Compound & Space group & Case & Functional & Remark & Result & observed \\
\hline
Nb2Ru & I4/mmm & - & PET-MAD-S 1.6 (machine-learned potential) & without LO-TO splitting & highest optical phonon frequency at Γ 252 cm^-1 & - \\
cadmium cyanamide & R-3m, no. 166 & ε_[1-100] = -0.75%, uniaxial & GGA-PBEsol & - & average lateral strain 0.216 % & - \\
HfSSe & P3m1, no. 156 & +2% (0001) biaxial strain & PET-OMAD-S+D3(BJ) (machine-learned potential) & without LO-TO splitting & highest optical phonon frequency at Γ 312 cm^-1 & - \\
ordered Cd₀.₂₅Hg₀.₂₅Zn₀.₅Te & P3m1, no. 156 & - & GW (G0W0 from r2SCAN) & - & calculated band gap 1.16 eV & - \\
Ca₂FeO₃ & Immm, no. 71 & cell parameters taken from Sr₂FeO₃ & GGA-PBEsol & doubtful & maximum spin magnetic moment on a single atom 2.386 μ_B & - \\
Li₂MgGeTe₄ & I-4, no. 82 & - & DFT-LDA & without LO-TO splitting & highest optical phonon frequency at Γ 375 cm^-1 & - \\
SiSeS & P2/m, no. 10 & - & r2SCAN+D3(BJ) & - & atomic volume 19.9 Å³ per atom & - \\
chalcopyrite magnesium silicon nitride & - & ε_[110] = +3%, uniaxial & PBEsol0 & - & calculated lowest direct bandgap 5.558 eV & MgSiN2 (Pna21): smallest direct gap = 6.35 eV (film, optical transmittance) \\
Cs₂TiF₄Cl₂ & C2/m, no. 12 & (001)-plane biaxial strain: +1.6%, cell clamped out of plane & GGA-PBEsol & - & calculated lowest direct bandgap 3.460 eV & - \\
YMnPb & P6₃/mmc, no. 194 & - & vdW-DF & - & magnetization M 1.12 μ_B/atom & - \\
stannite-type Ag₂ZnGeS₄ & - & - & r2SCAN meta-GGA & - & ΔHf -0.47 eV atom⁻¹ & Ag2ZnGeS4 (phase not stated): formation enthalpy = -449.2 kJ/mol (298 K) \\
TiS & P63/mmc & +3% shear strain between [11-20] and [1-100] & DFT-LDA & - & DOS within ~0.2 eV of EF 0.534 states/eV per atom; mean carrier speed at the Fermi energy 2.785 10⁵ m/s; energy relative to the unstrained structure 2.493 meV per atom; shear stress τ 2.111 GPa & - \\